Computed values

Crystal & Space group & Case & Functional & Remark & Result & measured \\
\hline
Zn₂InN & #166 & - & LDA & - & electronic density of states near the Fermi level (within about 0.2 eV) 0.263 states/eV per atom; avg. Fermi velocity vF 5.910 10⁵ m/s & - \\
Ba₂Ag₂SeTeBr₂ & #99 & - & PBEsol & - & atomic volume 28 Å³ per atom & - \\
Cu₂ZnGeTe₄ & #82 & -1% biaxial strain parallel to (001) & r2SCAN+D3(BJ)-ATM+SOC & - & strain energy 1.265 meV atom⁻¹; average of the two in-plane principal stresses (tension taken as positive) -0.764 GPa & - \\
SiC & C2/m & - & TPSS & - & atomic volume 11 Å³ per atom & SiC (R3m): volume = 10.35 Å³/atom (diffraction) \\
InGaPAs & #160 & -3% biaxial strain parallel to (0001) & r2SCAN & - & lowest zone-center optical phonon frequency (negative if imaginary) 42.03 1/cm & - \\
MgYIr₂Ga₂ & #164 & - & MACE-MPA-0 (machine-learned potential) & - & ΔHf -0.7 eV/atom & - \\
wurtzite lithium chloride & - & - & PBEsol & - & atomic volume 20 Å³ per atom & LiCl (Fm-3m): volume = 17.00 Å³/atom (diffraction) \\
BaBi₂O₄ & #166 & - & r2SCAN+D4 & - & me* 1.97 m₀ & - \\
Rb3AuSeS & R3c & on the lattice of K3AuSeS & HLE16 & - & theoretical E_gap 3.5 eV & - \\
In4Al4NAs7 & R3m & at 1 GPa & PBEsol & - & lowest zone-center optical phonon frequency (negative if imaginary) 25.17 1/cm & - \\
SrSiAs₂ & #122 & - & PBEsol & doubtful & mean electronic dielectric constant ε∞ 11.61; directionally averaged long-wavelength refractive index 3.407 & - \\
Sc₃RbCu₂O₆ & #12 & - & PBEsol & doubtful: it relaxed to a cell whose proportions differ from the given one's by over 8% & me* 0.67 m₀ & - \\
Y₃CuZn₂ & #164 & using the Y₃AuZn₂ cell parameters & r2SCAN & - & intrinsic resistivity at 300 K 65 μΩ cm & - \\
CsRbSr₂P₂ & #99 & - & r2SCAN & - & direction-averaged hole mass mh (harmonic mean) 0.796 m₀ & - \\
BaAg₂PtAu & #107 & - & optB88-vdW & - & atomic volume 24 Å³ per atom & - \\
In₂Ga₃Sb₂As₃ & #44 & - & HSEsol & - & atomic volume 27 Å³ per atom & - \\
MnGe & P6/mmm & - & HISS & doubtful & atomic volume 19 Å³ per atom & - \\
Be2CdZn2S5 & R3m & +3% biaxial strain in the (11-20) plane & MACE-MPA-0 (machine-learned potential) & - & strain energy 14.66 meV atom⁻¹; average of the two in-plane principal stresses (tension taken as positive) 3.986 GPa & - \\
TaMo₅Pt₂ & #115 & - & PET-OMat-S (machine-learned potential) & - & Hill-averaged shear modulus GH 75.37 GPa; Young's modulus (Voigt–Reuss–Hill average) 204.7 GPa; single-crystal elastic constant C11 393.1 GPa; single-crystal elastic constant C12 172.4 GPa; single-crystal elastic constant C13 159.3 GPa; single-crystal elastic constant C33 390.6 GPa & - \\
W3SnS6Se2 & P3m1 & - & HSE06+D3(BJ) & - & atomic volume 18 Å³ per atom & - \\
TiAg₂In & #225 & - & WC & doubtful: it includes the strain energy of another functional's geometry & ΔHf 0.0 eV/atom & - \\
Ba₃Lu₄O₉ & #146 & shear strain of +0.75% between the [11̄00] and [0001] directions & PBEsol & without LO-TO splitting & top zone-centre optical mode 671 1/cm & - \\
Mg2Si & Fm-3m & - & r2SCAN0 & - & atomic volume 21 Å³ per atom & volume = 21.34 Å³/atom (diffraction) \\
ReVS₃Se & #156 & - & r2SCAN+D3(BJ) & - & ΔHf -0.7 eV/atom & - \\